First-principles data

At the r2SCAN+rVV10 level, triclinic C3H9ClN4O7 (P-1) shows a volume per atom of 9.5 Å^3/atom. In experiments on C3H9ClN4O7 (P-1), the volume is 9.92 Å³/atom (100 K, diffraction).
At the r²SCAN level, monoclinic Ga3Zn7 (C2/m) shows a volume per atom of 15.7 Å^3/atom.
At the r2SCAN+rVV10 level, trigonal Br6KSmSr (P-31c) shows a volume per atom of 37.5 Å^3/atom.
According to r²SCAN, orthorhombic Co2Ge7Sr3 (Cmmm) has a volume per atom of 20.4 Å^3/atom.
At the r2SCAN+rVV10 level, Ba2InZrSe5 (Cmc21) shows a volume per atom of 28.7 Å^3/atom.
At the r2SCAN+rVV10 level, Y2PdTe (R-3m) shows a volume per atom of 26.7 Å^3/atom.
At the r2SCAN+rVV10 level, trigonal Br6Li2Zr (P-31m) shows a volume per atom of 26.6 Å^3/atom.
According to r2SCAN+rVV10, rhombohedral Ca2IrSi (R3m) has a volume per atom of 27.5 Å^3/atom.